{"formula": "Ruddlesden-Popper MoSr2O4", "case": "under 4 GPa pressure", "xc": "GGA-PBE", "volume per atom [Å^3/atom]": 14.1}
{"formula": "rhombohedral ordered Hf0.5Ti0.5C", "sg": "R-3m, No. 166", "case": "ε_biax = -2.25% in the (0001) plane", "xc": "PET-OMat-S (machine-learned potential)", "volume per atom [Å^3/atom]": 11.0}
{"formula": "orthorhombic MoHfO5", "sg": "Pmn21, No. 31", "case": "uniaxial [010] strain of +1.2%", "xc": "GGA-PBE", "volume per atom [Å^3/atom]": 14.6}
{"formula": "Pb3C2Ge", "sg": "P3m1", "xc": "MACE-MPA-0 (machine-learned potential)", "volume per atom [Å^3/atom]": 22.8}
{"formula": "monoclinic Ta2YLuO8", "sg": "C2, No. 5", "xc": "r2SCAN meta-GGA", "volume per atom [Å^3/atom]": 12.0}
{"formula": "cubic strontium fluoride", "case": "ε_biax = +1.5% in the (001) plane", "xc": "GGA-PBE", "volume per atom [Å^3/atom]": 17.0, "measured": "unstrained SrF2 (Fm-3m): volume = 16.26 Å³/atom (diffraction)"}
{"formula": "hexagonal niobium phosphide", "sg": "P-6m2, No. 187", "xc": "WC", "volume per atom [Å^3/atom]": 15.7}
{"formula": "InAlB2N4", "sg": "P3m1", "xc": "PBE+D3(BJ)", "volume per atom [Å^3/atom]": 10.7}
{"formula": "tetragonal Nb2SrLi2O7", "sg": "I4/mmm, No. 139", "xc": "GGA-PBE", "volume per atom [Å^3/atom]": 12.1, "measured": "volume = 11.76 Å³/atom (diffraction)"}
{"formula": "monoclinic ZnSnGe2N4", "sg": "Cm, No. 8", "xc": "GGA-PBEsol", "volume per atom [Å^3/atom]": 13.3}
{"formula": "monoclinic Ti2WNbO8", "sg": "Cm, No. 8", "xc": "DFT-LDA", "volume per atom [Å^3/atom]": 12.0}
{"formula": "tetragonal GaSc2YN4", "sg": "I4/mmm, No. 139", "xc": "GGA-PBEsol", "volume per atom [Å^3/atom]": 11.7}
{"formula": "rhombohedral Ga2NP", "sg": "R3m, No. 160", "xc": "GGA-PBEsol", "volume per atom [Å^3/atom]": 15.5}
{"formula": "orthorhombic SnHfSi2O8", "sg": "Pmmm, No. 47", "xc": "PET-MAD-S 1.6+D3(BJ) (machine-learned potential)", "volume per atom [Å^3/atom]": 9.9}
{"formula": "FePdNi2", "sg": "R3m", "case": "-2% uniaxial strain along [0001]", "xc": "MACE-MPA-0 (machine-learned potential)", "volume per atom [Å^3/atom]": 12.4}
{"formula": "WHfS3Te", "sg": "P3m1", "case": "at 1.5 GPa", "xc": "PBE+D3(BJ)", "volume per atom [Å^3/atom]": 20.2}
{"formula": "Pd2Si", "sg": "P63/mmc", "case": "at 6 GPa", "xc": "GGA-PBEsol", "volume per atom [Å^3/atom]": 13.5, "measured": "Pd2Si (P-62m) at ambient pressure: volume = 13.94 Å³/atom (diffraction)"}
{"formula": "rhombohedral Ni2FePt", "sg": "R3m, No. 160", "xc": "EAM (force field)", "volume per atom [Å^3/atom]": 11.9}
{"formula": "Ag3BrI2", "sg": "P-3m1", "xc": "WC", "volume per atom [Å^3/atom]": 26.1}
{"formula": "hexagonal RhCoAs", "sg": "P-62m, No. 189", "case": "under 2 GPa pressure", "xc": "GGA-PBEsol", "volume per atom [Å^3/atom]": 13.2, "measured": "RhCoAs (Pnma) at ambient pressure: volume = 12.99 Å³/atom (diffraction)"}
{"formula": "Ba2LaIrO6", "sg": "R-3", "xc": "GGA-PBE", "volume per atom [Å^3/atom]": 16.0}
{"formula": "rhombohedral IGZO", "sg": "R3m, No. 160", "case": "ε_biax = -0.75% in the (0001) plane", "xc": "GGA-PBE", "volume per atom [Å^3/atom]": 12.0}
{"formula": "SnSi4Ge5", "sg": "R3m", "case": "-2% biaxial strain in the (0001) plane", "xc": "GGA-PBEsol", "volume per atom [Å^3/atom]": 21.9}
{"formula": "h-magnesia", "sg": "P63/mmc, No. 194", "xc": "r2SCAN meta-GGA", "volume per atom [Å^3/atom]": 11.0, "measured": "MgO (Fm-3m): volume = 9.34 Å³/atom (diffraction)"}
{"formula": "tetragonal ordered Rb0.5K0.5H", "sg": "P4/mmm, No. 123", "xc": "GGA-PBE", "volume per atom [Å^3/atom]": 25.3}
{"formula": "Fe2P-type Pt2Ge", "sg": "P-62m", "case": "+0.75% uniaxial strain along [1-100]", "xc": "PET-OMAD-S (machine-learned potential)", "volume per atom [Å^3/atom]": 15.2}
{"formula": "hexagonal Ir2Mn3Cr3", "sg": "P-6m2, No. 187", "xc": "DFT-LDA", "volume per atom [Å^3/atom]": 11.4}
{"formula": "double perovskite barium magnesium tungstate", "case": "ε_biax = +1.6% in the (001) plane", "xc": "optB88-vdW", "volume per atom [Å^3/atom]": 13.9, "measured": "unstrained Ba2MgWO6 (Fm-3m): volume = 13.35 Å³/atom (diffraction)"}
{"formula": "rhombohedral WSSe", "sg": "R3m, No. 160", "xc": "r2SCAN+rVV10", "volume per atom [Å^3/atom]": 19.3}
{"formula": "NaCoTaO4", "sg": "P4322", "xc": "PBE+U", "volume per atom [Å^3/atom]": 12.4}
{"formula": "trigonal AlGa2N3", "sg": "P3m1, No. 156", "case": "ε_biax = +1% in the (0001) plane", "xc": "GGA-PBE", "volume per atom [Å^3/atom]": 11.6}
{"formula": "tetragonal Zr2LaKO6", "sg": "P4/mmm, No. 123", "case": "under 2.5 GPa pressure", "xc": "GGA-PBE", "volume per atom [Å^3/atom]": 14.2}